Calculated properties

We ran HSE06@PBE on PbZn<sub>5</sub>S<sub>2</sub>Se<sub>4</sub> [Cm] and found that its theoretical energy band gap is 1.66 eV.

When Li<sub>2</sub>OsFeN<sub>6</sub> [R-3] is calculated with optB86b-vdW, the theoretical energy band gap is 0.00 eV.

We ran DFT (PBE) on Bi<sub>2</sub>CoNiO<sub>6</sub> [P4mm] and found that its theoretical energy band gap is 0.00 eV.

We ran DFT (PBEsol) on YScGaN<sub>3</sub> [Imm2] (at the lattice parameters of YScInN<sub>3</sub>) and found that its theoretical energy band gap is 1.08 eV.

When ordered Ta<sub>0.875</sub>Nb<sub>0.125</sub>C [C2/m] is calculated with r2SCAN+D3(BJ), the theoretical energy band gap is 0.00 eV.

When CuAlSSe [R3m] is calculated with HSE06+D4, the theoretical energy band gap is 1.17 eV.

We ran DFT (LDA) on W₃ReS₂Se₆ [Pm] (+1.5% (001) biaxial strain) and found that its theoretical energy band gap is 0.00 eV.

We ran DFT (PBE) on ordered NiGe<sub>0.25</sub>Si<sub>0.75</sub> [Pm] (uniaxial strain ε = +1.5% along [100]) and found that its theoretical energy band gap is 0.00 eV.

When potassium iodide [P6<sub>3</sub>/mmc] (under 1 GPa) is calculated with GW (G0W0@PBE), the theoretical energy band gap is 6.14 eV. In experiments on KI (Fm-3m) at ambient pressure, the band gap is 6.3 eV.

When CaCu5-type lanthanum pentanickel [P6/mmm] (under 4 GPa) is calculated with DFT (r2SCAN), the theoretical energy band gap is 0.00 eV. Measurements on LaNi5 (P6/mmm) at ambient pressure find a band gap of 0 eV (a metal, no gap).

When tungstia [Pm-3m] is calculated with GW (G0W0@PBE), the theoretical energy band gap is 0.92 eV. In the lab, WO3 (phase not stated) shows a band gap of 2.8 eV (orthorhombic).

When MnFeCo<sub>3</sub>Pd<sub>3</sub> [P4mm] (+1.6% isotropic strain within the (001) plane) is calculated with DFT (PBE), the theoretical energy band gap is 0.00 eV.

When Hg<sub>3</sub>Bi [Fm-3m] is calculated with DFT (r2SCAN), the theoretical energy band gap is 0.00 eV.

We ran HSE06@PBE on Pb<sub>3</sub>Cd<sub>2</sub>Se<sub>5</sub> [C2/m] and found that its theoretical energy band gap is 0.89 eV.

When an isolated sheet of MgPbO<sub>2</sub> (under an in-plane biaxial strain of -1.5%) is calculated with PBE0@PBE, the theoretical energy band gap is 4.59 eV.

We ran GW (G0W0@PBEsol) on cubic barium zirconium oxide [Pm-3m] (+2% isotropic strain within the (111) plane) and found that its theoretical energy band gap is 4.40 eV. Experiment gives unstrained BaZrO3 (perovskite, Pm-3m) a band gap of 5.0 eV (powder, optical spectroscopy).

When WSSe [P-6m2] (P-6m2 order with 5% unlike pairs) is calculated with PBE+D3(BJ), the theoretical energy band gap is 0.57 eV. Experiment gives WSSe (P3m1) an optical gap of 1.84 eV (film, 1 layer, photoluminescence band centre).

When wurtzite ZnS [P63mc] (-1% biaxial strain in the (10-10) plane) is calculated with revPBE+D3, the theoretical energy band gap is 2.69 eV. Experimentally, unstrained ZnS (2H, P63mc) has a band gap of 3.91 eV (2 K, gap at Gamma).

When PtCu<sub>2</sub>Al<sub>3</sub> [Fmm2] (under 3 GPa) is calculated with optB88-vdW, the theoretical energy band gap is 0.00 eV.

We ran RPBE on cadmium orthosilicate [I4/mmm] and found that its theoretical energy band gap is 0.49 eV.

We ran HSE06@PBE on ordered Mg<sub>0.5</sub>Zn<sub>0.5</sub>S<sub>0.75</sub>Se<sub>0.25</sub> [Amm2] (-1% isotropic strain within the (100) plane) and found that its theoretical energy band gap is 3.22 eV.

When ordered CuSn<sub>0.5</sub>Ge<sub>0.5</sub>O<sub>3</sub> [R3] is calculated with PBE+U, the theoretical energy band gap is 0.00 eV.

We ran DFT (LDA) on CsKHCl [P4mm] (uniaxial strain ε = +1.2% along [001]) and found that its theoretical energy band gap is 2.59 eV.

When AgS<sub>4</sub>Cl [I4<sub>1</sub>/a] (at the lattice parameters of AgS<sub>4</sub>Br) is calculated with WC, the theoretical energy band gap is 0.00 eV.

When ordered Sn<sub>0.75</sub>Ge<sub>0.25</sub>O<sub>2</sub> [C2/m] (uniaxial strain ε = -0.8% along [010]) is calculated with PBE0@PBE, the theoretical energy band gap is 3.49 eV.

When corundum-type Mg4Ta2O9 [P-3c1] (-2.4% biaxial strain in the (11-20) plane) is calculated with HSE06@PBE, the theoretical energy band gap is 5.96 eV.

When an isolated sheet of CdMnCl<sub>4</sub> (under an in-plane biaxial strain of +3.6%) is calculated with PW91, the theoretical energy band gap is 2.30 eV.

We ran hybrid DFT (HSE06) on Ti<sub>2</sub>CO<sub>2</sub> [I-4m2] and found that its theoretical energy band gap is 1.88 eV.

We ran DFT (PBE) on MnFePtNi [Pmmm] (+3% isotropic strain within the (010) plane) (remark: not the ground state) and found that its theoretical energy band gap is 0.00 eV.

When Ta<sub>3</sub>VS<sub>10</sub> [Amm2] is calculated with PBE+U, the theoretical energy band gap is 0.51 eV.

We ran PW91 on ordered Si<sub>0.5</sub>Ge<sub>0.5</sub> [P3m1] (+1.5% strain along the [0001] axis, no transverse cell relaxation) and found that its theoretical energy band gap is 0.16 eV. Measurements on Si0.5Ge0.5 (alloy, amorphous) find an optical gap of 1.45 eV (film, hydrogenated a-Si,Ge:H, about 50 at.% Ge, glow discharge, Tauc plot).

We ran DFT (PBE) on La<sub>2</sub>HfN<sub>2</sub>O<sub>2</sub> [P-6m2] and found that its theoretical energy band gap is 1.49 eV.